With DFT-r2SCAN, we obtain for Rb3La2V3O12 (space group C2/c) a bulk modulus B of 44 GPa.

Calculations on LuBiS3 (space group C2/m) with r²SCAN+rVV10 yield a bulk modulus B of 37 GPa.

Calculations on Li2BaHfS4 (space group I-42m) with r²SCAN+rVV10 yield a bulk modulus B of 41 GPa.

Calculations on MgWO4 (space group C2/m) with DFT-r2SCAN yield a bulk modulus B of 94 GPa. As measured, MgWO4 (wolframite, P2/c) has a bulk modulus of 160 GPa (powder, high-pressure x-ray diffraction).

Calculations on luzonite-type In3GaAs4 (space group P-43m) with r²SCAN+rVV10 yield a bulk modulus B of 63 GPa.

Calculations on Ti5C4N (space group I4/m) with DFT-r2SCAN yield a bulk modulus B of 272 GPa.

With DFT-r2SCAN, we obtain for PbBiO2Cl (space group Cmcm) a bulk modulus B of 52 GPa. Experimentally, PbBiO2Cl (tetragonal Sillen X, I4/mmm) has a bulk modulus of 56 GPa (powder, 300 K, high-pressure synchrotron XRD).

With DFT-r2SCAN, we obtain for Sr11CaGdBi11Cu12S36 (space group Pm) a bulk modulus B of 53 GPa.

With DFT-r2SCAN, we obtain for Fe2AlB2 (space group Pbam) a bulk modulus B of 242 GPa. When Fe2AlB2 (Cmmm) is measured, the bulk modulus is 162.4 GPa (298 K, mechanical resonance).

With DFT-r2SCAN, we obtain for KGaO2 (space group Pbca) a bulk modulus B of 67 GPa.

Calculations on FeNi12OsZn2 (space group P4/mmm) with DFT-r2SCAN yield a bulk modulus B of 210 GPa.

With DFT-r2SCAN, we obtain for Ca2PdC6 (space group R-3m) a bulk modulus B of 109 GPa.

With DFT-r2SCAN, we obtain for NaSr5Mn6O18 (space group P63) a bulk modulus B of 135 GPa.

Calculations on Hf3Zr3Si3P2Se (space group Cmcm) with DFT-r2SCAN yield a bulk modulus B of 115 GPa.

With DFT-r2SCAN, we obtain for YGa2Al (space group P-3m1) a bulk modulus B of 71 GPa.

With DFT-r2SCAN, we obtain for Li2Sc2Hf5N8 (space group P-3m1) a bulk modulus B of 210 GPa.